Calculated properties

According to LDA, BaAl$_{2}$C$_{2}$ (P-3m1) has a volume of 14.8 Å³ per atom.
At the PET-MAD-S 1.6 (machine-learned potential) level, NaLi$_{2}$F$_{3}$ (I4/mmm) shows a volume of 10.5 Å³ per atom.
At the r2SCAN level, MoP (Cmcm) shows a volume of 14.0 Å³ per atom. In the lab, MoP (P-6m2) shows a volume of 14.35 Å³/atom (diffraction).
At the MACE-MPA-0 (machine-learned potential) level, A15 Mo$_{3}$Ir (under 5 GPa) shows a volume of 15.0 Å³ per atom.
According to r2SCAN, AgCu$_{2}$Al$_{2}$ (Cm) has a volume of 13.9 Å³ per atom.
According to PBEsol, L12 TiCo$_{3}$ (-2.4% biaxial strain parallel to (111)) has a volume of 10.7 Å³ per atom. When unstrained TiCo3 (Pm-3m) is measured, the volume is 11.80 Å³/atom (diffraction).
At the PBEsol+D3(BJ) level, K$_{3}$AuSe$_{2}$ (R-3c) shows a volume of 31.9 Å³ per atom. When K3AuSe2 (R-3c) is measured, the volume is 34.49 Å³/atom (diffraction).
At the SevenNet-l3i5 (machine-learned potential) level, monoclinic AlNbO$_{4}$ (C2/m) (+1.5% strain applied along the [010] axis) shows a volume of 12.3 Å³ per atom.
At the PBEsol level, Cs$_{2}$TlPO$_{4}$ (Imm2) shows a volume of 20.9 Å³ per atom.
According to PET-OMat-S (machine-learned potential), CsRb$_{3}$Sr$_{2}$Ca$_{2}$As$_{4}$ (Fmm2) (under 1.5 GPa) has a volume of 36.1 Å³ per atom.
According to MACE-MPA-0 (machine-learned potential), PbHfO$_{3}$ (R3m) has a volume of 14.7 Å³ per atom. Measurements on PbHfO3 (Pbam) find a volume of 13.97 Å³/atom (diffraction).
According to EAM (force field), TaMo$_{5}$ (P2/m) (+1% strain applied along the [100] axis) has a volume of 16.0 Å³ per atom.